Computed values

GGA-PBEsol run on Mg3In [P63/mmc] finished: volume = 21.9 Å³/atom
r²SCAN run on Fe4Se3S3 [R32] (remark: doubtful) finished: volume = 17.0 Å³/atom
r²SCAN+rVV10 run on CaMgSc2Zn4 [R-3m] finished: volume = 19.1 Å³/atom
r²SCAN run on La2YSb2 [P4/mbm] finished: volume = 31.9 Å³/atom
MACE-MPA-0 (machine-learned potential) run on HfTiMoC2N [Imm2] finished: volume = 10.9 Å³/atom
r²SCAN+rVV10 run on CoSnPb [P4/mbm] finished: volume = 19.1 Å³/atom
PBEsol+U+D4 run on UB2O6 [C2/c] finished: volume = 12.7 Å³/atom; vs measured: volume 12.85 Å³/atom (diffraction)
r²SCAN run on SnGe4Si [Cm] finished: volume = 24.2 Å³/atom